DFT results

Calculations on NaBa3SbO6 in R-3c with a hybrid's calculation of manganese's light (HSE06 ΔSCF on r²SCAN+U's structure, scaled to measurement) yield a Mn⁴⁺ ²E emission energy of 1.88 eV.